Task: estimate the r²SCAN result for Co$_2$TaGa (No. 225).
Answer: average volume per atom 12.9 Å^3/atom
Experimentally, it has a volume of 12.99 Å³/atom (diffraction).

Task: estimate the HSE result for TeO2 (Pbcn).
Answer: calculated bandgap 3.42 eV
In experiments on TeO2 (P41212), the band gap is 3.58 eV (powder, 295 K, diffuse reflectance).

Q: What does r²SCAN give for Nb$_4$MoO$_{13}$ (No. 25)?
A: The ΔH$_f$ is -2.69 eV per atom.

Q: What does r²SCAN give for ditantalum silicide(110) (No. 140)?
A: The surface energy is 3.06 J/m^2.

Task: estimate the HSE result for BeSiB$_2$As$_4$ (No. 82).
Answer: average volume per atom 16.1 Å^3/atom

Q: What does the study of doping limits (r2SCAN+rVV10, against HSE06's band edges) give for MgHgZn$_2$Te$_4$ (No. 121)?
A: The p-type Fermi-level pinning energy above the valence-band maximum is -0.14 eV and the n-type pinning energy below the CBM is 0.50 eV.

Task: estimate the r²SCAN result for Fe$_4$AlB$_6$ (No. 65).
Answer: calculated bandgap 0.00 eV

Q: What does r2SCAN+rVV10 give for SnONH(0001) (No. 160) (remark: may be polar)?
A: The surface energy is 0.77 J/m^2.